Simulation summary

We ran DFT-r2SCAN on BaMnO3 in R3m and found that its volume is 12.9 Å³/atom. Experimentally, BaMnO3 (P63/mmc) has a volume of 13.03 Å³/atom (diffraction). When Heusler AlMn2V is calculated with DFT-PBEsol (remark: doubtful; without LO-TO splitting), the highest zone-center phonon frequency is 384 cm-1. When Al9Ta2Ti in Fmmm (+0.5% biaxial strain in the (001) plane) is calculated with EAM (force field), the volume is 17.4 Å³/atom. When Pt6GeAl in P4/mmm (at 1.5 GPa) is calculated with DFT-r2SCAN, the density of states within about 0.2 eV of the Fermi level is 0.447 states/eV per atom. When chromium disulfide in P-3m1 is calculated with rev-vdW-DF2, the lattice constant a is 3.310 Å, the lattice constant c is 5.297 Å, the density is 3.838 g/cm³, the mean distance to the nearest neighbour is 2.339 Å, the shortest distance from S to its first shell of neighbours is 2.339 Å and the longest distance from S to its first shell of neighbours is 2.339 Å. When ZrHfN2 in P-6m2 is calculated with rSCAN (remark: doubtful), the mean Fermi velocity is 4.809 10⁵ m/s. When Ag4GeCS6 in Cm is calculated with RPBE, the formation energy is -0.02 eV/atom. When YInN2 in P-3m1 (at 6 GPa) is calculated with DFT-PBEsol, the volume is 13.0 Å³/atom. We ran RPBE on RuSi2 in Fm-3m and found that its volume is 15.6 Å³/atom. When hexagonal delafossite copper scandium oxide (-3% biaxial strain in the (0001) plane, other dimensions held) is calculated with GLLB-SC, the mean electron effective mass is 0.75 m_e. We ran DFT-HSE06 on TiGe in F-43m and found that its calculated smallest direct gap is 0.746 eV. When iodargyrite (silver iodide) is calculated with DFT-PBEsol (remark: without LO-TO splitting), the highest zone-center phonon frequency is 124 cm-1. Measurements on AgI (P63mc) find a highest zone-centre phonon of 112 cm⁻¹ (nanostructure, Raman scattering).